Calculated properties

Compound, Symmetry, System, measured, Method, Remark, Theoretical band gap [eV]
Mg2SnGeN4, Pc, "+2% biaxial strain in the (001) plane, other dimensions held", -, HSE06@PBE, -, 2.78
ordered Sn0.5Ge2.5N4, #166, +2% [1-100] uniaxial strain, -, PBE, -, 0.89
SnGe3Si2N8, #6, +0.8% [100] uniaxial strain, -, HSE06@PBE, -, 3.60
PbSi9, I-4m2, -, -, vdW-DF-cx, -, 0.00
AlB7N8, #44, -, -, GFN1-xTB (tight binding), doubtful: it relaxed to a cell whose proportions differ from the given one's by over 8%, 0.42
Ga3Al2Sb2As3, Imm2, -, -, HSE06@PBE, -, 0.99
Ga3Al2P5, Cm, -1% uniaxial strain along [100], -, HSE06@PBE, -, 2.14
LiC, #71, biaxially strained by +3% in the (010) plane, -, GW (G0W0 from PBE), -, 5.42
Mg3GeO4, C2/m, -, -, HSE06@PBE, -, 2.78
antimony(III) iodide (SbI3), #162, -, "SbI3 (R-3): band gap = 2.1 eV (single crystal, 295 K, optical absorption)", rev-vdW-DF2, -, 1.76
hexagonal boron nitride, -, -, band gap = 5.9 eV (hexagonal), HSE06, -, 4.79
ordered GeS0.25Se0.75, #6, +3.6% [100] uniaxial strain, "GeS0.25Se0.75 (alloy, Pnma): band gap = 1.27 eV (nanostructure, diffuse reflectance)", rVV10, -, 1.01